Simulation summary

Q: What does DFT (PBE) give for ferroelectric orthorhombic ZrO2 (remark: doubtful: it includes the strain energy of another functional's geometry)?
A: The enthalpy of formation is -3.40 eV/atom.
In the lab, ZrO2 (monoclinic, P21/c) shows a formation enthalpy of -261.5 kcal/mol (298 K).

Task: estimate the DFT (PBEsol) result for a Sn_Ga center in GaAlO3 (R32, No. 155) (substituted fraction x = 1/8).
Answer: cell length a 4.953 Å, unit-cell edge length c 13.30 Å, mean dopant–neighbour distance over the 6 closest atoms 2.160 Å and volumetric strain based on volume per atom 2.978 %

Q: What does vdW-DF-cx give for TiO2-B(100) surface (11.8 Å thick layer)?
A: The ionization energy is 7.47 eV.
Measurements on TiO2 (anatase, I41/amd) find an ionisation energy of 7.3 eV (valence band maximum relative to vacuum).

Q: What does DFT (PBE) give for ordered In0.5Al0.5N(110) surface (I-42d, No. 122) (5.0 Å thick layer)?
A: The mean NN distance is 1.900 Å, the slab thickness d between the centres of the outermost atoms is 3.731 Å and the minimum atomic pair distance r_min is 1.812 Å.

Q: What does DFT (PBEsol) give for a (001)-oriented film of Mo2Fe (roughly 13 Å in thickness, a {110} face of the cubic parent, outermost molybdenum substituted with tungsten)?
A: The magnetization M is 0.67 Bohr magnetons per atom.

Q: What does SevenNet-l3i5 (machine-learned potential) give for the (010) surface of BiAuO3 (Ama2) (13.2 Å film)?
A: The surface energy is 0.47 J m⁻².

Task: estimate the PET-OMat-S (machine-learned potential) result for Ga5PAs2Sb2 (R3m, No. 160).
Answer: C44 29.96 GPa, Hill-averaged Poisson ratio 0.244, empirically predicted hardness H_V 5.026 GPa, speed of sound (longitudinal, polycrystalline) 4.431 km/s, transverse sound velocity v_t of the polycrystalline aggregate 2.580 km/s and elastic Debye temperature θ_D 288.9 K

Q: What does DFT (PBEsol) give for a Cd_Al center (next to 11 Al and 4 Cu) in AuCuAl4 (Cmme, No. 67) (x_Cd = 12.5%)?
A: The cell length a is 5.182 Å, the unit-cell parameter b is 8.713 Å, the unit-cell edge length c is 8.710 Å, the mean dopant–neighbour distance over the 15 closest atoms is 3.003 Å and the volumetric strain based on volume per atom is 2.774 %.

Q: What does DFT (PBE) give for TaNb3As3P (P1, No. 1)?
A: The mean atomic volume is 17.3 Å³/atom.

Q: What does rev-vdW-DF2 give for Co2Br5Cl (Amm2)?
A: The mean atomic volume is 24.6 Å³/atom.

Task: estimate the r2SCAN meta-GGA result for CaNiZnP2 (I-4m2, No. 119).
Answer: mean atomic volume 16.3 Å³/atom

Q: What does PBE0@PBE give for a 2D form of orthorhombic GeSe (number of layers: 2)?
A: The ionization energy is 5.12 eV.
Measurements on GeSe (orthorhombic (GeS-type, Pnma)) find an ionisation energy of 5.47 eV (photoemission).